Computed values

PBEsol run on Ba2BiSbO6 (space group R-3) finished: V/N = 15.6 Å³/atom [expt.: volume = 15.66 Å³/atom (diffraction)]